Computed values

Within LDA, a 2D form of WSeTe [R3m, rhombohedral] (N = 2 layers) (remark: doubtful) is found to have an ionization energy of 4.25 eV.

Mg2TiGeO6 [R3] was studied in rigid-ion Morse (force field), where its V/N equals 10.2 A^3/atom.

The (001) surface of FeB [Pnma, orthorhombic] (7.9 Å thick film) was studied in PBEsol, where its γ_surf equals 3.35 J m⁻².

Within PBE, TiSiC₂ [R3m, rhombohedral] is found to have a bulk modulus B0 of 180 GPa.

TaSi₃C₃Sn [Pmm2, orthorhombic] was studied in PBE, where its unit-cell parameter a equals 3.053 angstrom, its b lattice parameter equals 7.790 angstrom and its cell length c equals 5.006 angstrom.

Experiment gives AlB2 (P6/mmm) a formation enthalpy of -67 kJ/mol (hexagonal). AlB₂ [P6/mmm, hexagonal] was studied in PBEsol, where its formation energy equals -0.07 eV/atom.

Within MACE-MPA-0 (machine-learned potential), Zn substituting for Ga in CuAu-ordered Ga2SbAs [P-4m2] (1 in 16) is found to have an energy of substitution of 0.11 eV.

A neutral vacant Mn site in MnCoSb₆ [C2/m, monoclinic] (32 atoms per supercell) was studied in PBEsol, where its DOS within ~0.4 eV of EF equals 0.491 states/eV per atom, its spin polarization around the Fermi energy equals -42.53 %, its M_tot per cell equals 5.972 Bohr magnetons and its largest atomic spin magnetic moment equals 2.225 Bohr magnetons.

Within PBE+D3(BJ), a Cl-on-S substitution (site 2 of 2) in In₄TeSeS₂ [P3m1, trigonal] (substitution level 1/8) is found to have a unit-cell parameter a of 4.059 angstrom, a cell length c of 16.59 angstrom, a ⟨dNN⟩ (dopant site, 3-fold coordination) of 2.740 angstrom and a ΔV_atom/V_atom of 0.777 %.

A 2D form of Mg₂Fe₂Cl₂I₅Br was studied in LAK (remark: doubtful: it includes the strain energy of another functional's geometry), where its mixing enthalpy ΔH_mix with respect to MgFeClBr₃ and MgFeClI₃ in the same 2D structure equals -4.049 meV per atom.

Ge₂Al₂S₅ [P3̄m1, trigonal] was studied in vdW-DF-C09 (remark: doubtful), where its DOS within ~0.2 eV of EF equals 0.041 states/eV per atom.

Within optB88-vdW, a (010)-oriented slab of MgZnO₂ (~11 Å slab cut parallel to {10-10} of the hexagonal parent structure, with Sn occupying the outermost Mg sites) is found to have an ionization energy of 5.67 eV.

Ni₆Sn₂BiSb [Pmm2, orthorhombic] was studied in PBE, where its DOS within ~0.4 eV of EF equals 0.516 states/eV per atom.

Measurements on Cu2O (Pn-3m) find a band gap of 2.2 eV (0 K). Cu2O [Pn-3m] was studied in PBEsol, where its theoretical E_gap equals 0.55 eV.

Within SevenNet-l3i5 (machine-learned potential), MnAu₂ [I4/mmm, tetragonal] is found to have a V/N of 17.0 A^3/atom.

Within LDA, CdZrNi₂In [Cmmm, orthorhombic] is found to have a formation energy of -0.22 eV/atom.

A neutral vacant Ta site (site 2 of 2) in Ta₃NbC₄ [P4/mmm, tetragonal] (32 atoms per supercell) was studied in PBE, where its DOS within ~0.4 eV of EF equals 0.315 states/eV per atom.

Within PET-OMat-S (machine-learned potential), the (001) surface of ZnWO4 [P2/c] (7.5 Å film) is found to have a γ_surf of 1.11 J m⁻².

Substitutional In in 2H-Ag (x_In = 6.25%) was studied in LDA, where its DOS within ~0.4 eV of EF equals 0.275 states/eV per atom.

Within SevenNet-0 (machine-learned potential), LaY5Nb2O14 [C2/m] (remark: doubtful: the cell and its end members may not have kept one structure) is found to have an energy of mixing ΔE_mix (reference states: La₃NbO₇ and Y₃NbO₇, both in space group Cmcm) of -14.33 meV per atom.

Within SevenNet-l3i5 (machine-learned potential), Ta3Sn [Pm-3n] is found to have a formation energy of -0.04 eV/atom.

Within LDA, the (110) surface of ZrTiSi₄ [C2/m, monoclinic] (10.5 Å thick film) (remark: doubtful: it includes the strain energy of another functional's geometry) is found to have a γ_surf of 2.15 J m⁻².

Within r2SCAN, Nb substituting for Zr (site 1 of 3) in Zr5TiN6 [Pmmm] (1 in 10) is found to have an energy of substitution of 1.54 eV.

As measured, GeSe (Pnma) has a smallest direct gap of 1.52 eV (nanostructure, 4 layers, diffuse reflectance). Within r2SCAN, a 2D form of α-GeSe [Pnma, orthorhombic] (number of layers: 1) is found to have a theoretical direct band gap of 1.275 eV.

P substituting for Te (site 4 of 4) in WMoTe4 [P21/m] (12.5% P) was studied in LDA, where its DOS within ~0.4 eV of EF equals 0.393 states/eV per atom.

A Sb-on-Mg substitution in MgCr₂O₄ [I4₁/amd, tetragonal] (substitution level 1/4) was studied in PBEsol, where its unit-cell parameter a equals 5.998 angstrom, its cell length c equals 8.277 angstrom, its ⟨dNN⟩ (dopant site, 4-fold coordination) equals 2.122 angstrom and its ΔV_atom/V_atom equals 4.508 %.

A neutral Te interstitial in HgZnSTe [R3m] (28-atom cell) was studied in HSEsol, where its theoretical largest gap near EF equals 0.875 eV and its theoretical ε(lowest unoccupied) − ε(highest occupied) equals 0.875 eV.

The (110) surface of PtSn₄ [Ccce, orthorhombic] (11.2 Å thick film) was studied in r2SCAN, where its avg. NN distance rNN equals 2.722 angstrom, its slab thickness between the outermost nuclei equals 10.36 angstrom and its min. internuclear distance equals 2.691 angstrom.

Within LDA, InAl₃Ga₂N₆ [Pm, monoclinic] (remark: doubtful: it includes the strain energy of another functional's geometry) is found to have an energy of mixing ΔE_mix (reference states: InGa₅N₆ and InAl₅N₆, both in space group Pm) of -4.839 meV per atom.

The (112̄0) surface of ZrTiInN [P6̄m2, hexagonal] (4.8 Å thick film) was studied in PBE, where its theoretical E_gap equals 0.00 eV.

Within rev-vdW-DF2, a 2D form of CdPTe₃ [R3̄, rhombohedral] (N = 2 layers) is found to have an electron affinity of 4.71 eV.

AlInGa₆N₈ [Cm, monoclinic] was studied in PET-MAD-S 1.6+D3(BJ) (machine-learned potential), where its energy of mixing ΔE_mix (reference states: InGa₃N₄ and AlGa₃N₄, both in space group Cm) equals 4.984 meV per atom.